When KNaH2Te2 in #6 (uniaxially strained by +1.2% along [010]) is calculated with DFT (PBE), the lattice constant a is 4.647 Å, the lattice constant b is 5.485 Å, the lattice constant c is 7.002 Å, the density is 3.021 g/cm³, the mean distance to the nearest neighbour is 2.166 Å and the shortest distance from Na to its first shell of neighbours is 3.226 Å.
When In2ClI in Amm2 (+1.2% biaxial strain in the (001) plane) is calculated with rVV10, the hole mass (harmonic mean over directions) is 0.350 m_e, the energy relative to the unstrained cell is 1.082 meV/atom and the mean in-plane stress, positive in tension is 0.426 GPa.
When Sr2TiNbO6 in P4/mmm (+2.4% uniaxial strain along [001]) is calculated with DFT (PBEsol), the volume is 12.6 Å³/atom.
When Sn3Ge3Si2 in #25 (uniaxial ε_[010] = +2%, ε⊥ = 0) is calculated with PET-OMAD-S (machine-learned potential), the energy relative to the unstrained cell is 3.100 meV/atom and the uniaxial stress, positive in tension is 1.865 GPa.
When Co3NiCu2 in #8 (uniaxial ε_[010] = +2%, ε⊥ = 0) is calculated with DFT (PBE), the density of states within about 0.2 eV of the Fermi level is 1.017 states/eV per atom, the spin polarisation near the Fermi level is -66.50 %, the largest spin moment on one atom is 1.696 μB, the energy relative to the unstrained cell is 3.956 meV/atom and the uniaxial stress, positive in tension is 5.686 GPa.
In the lab, Cu2NiSn (Fm-3m) shows a volume of 13.26 Å³/atom (diffraction). We ran DFT (PBEsol) on Cu2NiSn in Fm-3m and found that its volume is 13.4 Å³/atom.
We ran DFT (PBEsol) on TaVCo4 in #216 and found that its density of states within about 0.2 eV of the Fermi level is 1.749 states/eV per atom, its spin polarisation near the Fermi level is -2.64 % and its largest spin moment on one atom is 0.166 μB.
We ran HSE06 hybrid DFT on LaYO3 in #164 and found that its calculated band gap is 5.55 eV.